Simulation summary

crystal  symmetry  system  experimental value  functional  cell volume per atom [Å³ per atom]
Hf₃N₄  R-3m, no. 166  -  Hf3N4 (I-43d): volume = 10.75 Å³/atom (diffraction)  r2SCAN  13.5
CrO(PO₄)  P4/n, no. 85  -  -  r2SCAN  11.9
Pd₂CuHg₂  Cmmm, no. 65  -  -  r2SCAN  17.1
Ti₂Sb₃Se₂S₂  P-1, no. 2  -  -  r2SCAN+D4  25.4
Ta6Au3N2  P63/mcm  -  -  r2SCAN  15.4
Lu6Ni3Zn2  I4/mmm  -  -  r2SCAN  19.7
Be₂Si₂AsP₃  C2, no. 5  -  -  r2SCAN  17.2
L12 TaCo3  Pm-3m  -  volume = 12.36 Å³/atom (diffraction)  r2SCAN  11.8
Ti₆TaPd₉  P2/m, no. 10  treated as non-magnetic  -  r2SCAN  15.6
ThCr2Si2-type LaIr₂Si₂  -  -  volume = 17.18 Å³/atom (diffraction)  r2SCAN  17.7
K3Ca12Bi4Se3Br9  Pm-3n  -  -  r2SCAN  31.6
Ni₁₆Pt₁₅AuGe₇Si₂₄B  P1, no. 1  -  -  r2SCAN  13.8
Ba₃IrO₆  P2₁/c, no. 14  -  -  r2SCAN+rVV10  15.9
Cs₂InO₂  Ibam, no. 72  -  -  r2SCAN+rVV10  25.4
RbGa3O5  Pbcm  -  -  r2SCAN  12.1
V₄WMo₃O₂₂  P1, no. 1  -  -  r2SCAN  14.3
B₂SO₆  P2₁/c, no. 14  -  -  r2SCAN+rVV10  10.5
PbBi₅O₇(NO₃)₄F  P1, no. 1  treated as non-magnetic  -  optB86b-vdW  13.0
KSc4Zr4Nb2C9F2  R-3m  -  -  r2SCAN+rVV10  12.9
SrAu2SnSe4  I222  -  -  rev-vdW-DF2  27.9
Li₂GeSe₃  Cc, no. 9  -  -  r2SCAN+rVV10  23.2
GaGe₂Sb  I-42d, no. 122  -  -  r2SCAN+rVV10  25.7
Hf₃IrPtCuInSnSb  P3m1, no. 156  -  -  r2SCAN  20.6
GaAlSb2  R3m  -  -  HSE06+D3  27.9